First-principles data

Compound	Space group	System	expt.	Method	Remark	Result
Ruddlesden-Popper distrontium titanate	I4/mmm	(110) in-plane biaxial strain of +1%	-	SCAN+rVV10	-	energy relative to the unstrained cell 2.086 meV/atom; mean in-plane stress, positive in tension 2.779 GPa
CdHg4SeTe4	R3m	-	-	HSE12s	-	computed band gap 0.0 eV
Ag2Li2ZrO4	C2/m	-	-	r2SCAN+D3(BJ)-ATM	doubtful: it includes the strain energy of another functional's geometry	formation energy -1.9 eV per atom
tetragonal Ti3MoGa2	P4/mmm	-	-	HISS	-	density of states within about 0.2 eV of the Fermi level 0.353 states/eV per atom
L11 PdPt	-	-	-	HSE06 hybrid DFT	doubtful: it includes the strain energy of another functional's geometry	formation energy 0.0 eV per atom
orthorhombic HfCoCuAl	Pmm2	-	-	PBEsol+DMFT	-	largest lasting moment of a d shell in the paramagnet 0.254 μB; largest instantaneous moment of a d shell 1.436 μB
rhombohedral ordered Cd0.25Zn0.75Te	R3m	ε_[11-20] = +1.5%, uniaxial	-	r2SCAN meta-GGA	-	energy relative to the unstrained cell 1.185 meV/atom; uniaxial stress, positive in tension 0.834 GPa
hexagonal silicon(IV) oxide (SiO2)	P6_322	ε_[0001] = +2.4%, uniaxial	unstrained SiO2 (phase not stated): band gap = 9.0 eV (indirect)	SCAN+rVV10	-	computed band gap 6.0 eV
tetragonal La4CoIr3Ge4	I-42m	-	-	BEEF-vdW	-	magnetic moment 0.1 μB per atom
rhombohedral InAlPAs	R3m	-	-	HSE06 hybrid DFT	-	computed smallest direct gap 2.063 eV
rhombohedral CdAlAsSe	R3m	-	-	r2SCAN meta-GGA	-	volume 25 Å³ per atom
tetragonal IrPt2Zn	P4/mmm	-	-	HSE06 hybrid DFT	-	formation energy -0.2 eV per atom
HgZn2S3	R3m	-	-	r2SCAN meta-GGA	-	volume 22 Å³ per atom
cubic Pt6AuMn	Fm-3m	-	-	SCAN+rVV10	not the ground state	magnetic moment 0.6 μB per atom
In3AlP2Sb2	Pmm2	on the lattice of In3AlAs2Sb2	-	evGW0@r2SCAN	-	computed smallest direct gap 0.487 eV
trigonal SrCuO6I	P312	ε = +1.5% along [1-100], all other strain components zero	-	HSE06 hybrid DFT	doubtful: two programs disagree under PBEsol	magnetic moment 0.2 μB per atom
tetragonal KIF	I4/mmm	-	-	DFT-LDA	doubtful: it includes the strain energy of another functional's geometry	formation energy -2.0 eV per atom
Sc2HfSe4	Cmmm	-	-	HISS	-	computed band gap 0.0 eV
tetragonal Co3GeAl2	P4/mmm	-	-	SCAN	-	magnetic moment 0.3 μB per atom
CaLaGaSi	Amm2	-	-	r2SCAN meta-GGA	-	lattice constant a 4.094 Å; lattice constant b 4.557 Å; lattice constant c 11.16 Å; density 4.418 g/cm³; mean distance to the nearest neighbour 2.860 Å; mean distance from Ga to its 2 nearest neighbours 2.562 Å
Ruddlesden-Popper dibarium stannate	-	+3% [001]/[100] shear strain	-	DFT-LDA	-	lowest optical phonon at the zone centre (negative if imaginary) 95.32 cm⁻¹
SrO	P63/mmc	started as P63/mmc	SrO (Fm-3m): formation enthalpy = -592 kJ/mol (298 K)	r2SCAN meta-GGA	-	formation energy -2.9 eV per atom
CaMg5Se6	Cm	-	-	r2SCAN+rVV10	doubtful: it includes the strain energy of another functional's geometry	energy of mixing from MgSe and CaSe in the F-43m structure 16.13 meV/atom
orthorhombic AlAg	Pmmn	-	AlAg (R-3m): volume = 17.18 Å³/atom (diffraction)	PET-OMAD-S (machine-learned potential)	-	volume 16 Å³ per atom
tetragonal Mg2YZn3	P4/mmm	-	-	r2SCAN meta-GGA	doubtful	density of states within about 0.2 eV of the Fermi level 0.431 states/eV per atom
CaCd2Ga2N4	Cm	on the lattice of CaMg2Ga2N4	-	evGW@r2SCAN	-	computed band gap 1.6 eV
monoclinic KTlIn2Cl4	P2/m	-	-	SevenNet-0 (machine-learned potential)	-	formation energy -1.2 eV per atom
tetragonal Mg3SnS4	P4/mmm	-	-	PET-OMat-S (machine-learned potential)	-	formation energy -1.1 eV per atom
cubic TaNi4Cu	F-43m	-	-	DFT (PBEsol)	-	lowest optical phonon at the zone centre (negative if imaginary) 77.05 cm⁻¹; electron-phonon coupling constant λ 0.283; electrons' mean free path at 300 K 4.728 nm
fluorite-type PtSn2	Fm-3m	(110) in-plane biaxial strain of -2.4%	-	PET-OMAD-S (machine-learned potential)	without LO-TO splitting	highest zone-center phonon 156 cm⁻¹
rhombohedral MgY2GeO6	R-3	-	-	RPA@r2SCAN	-	formation energy -3.1 eV per atom
trigonal MgCd5S2Te4	P3m1	at 6 GPa	-	DFT-LDA	-	volume 27 Å³ per atom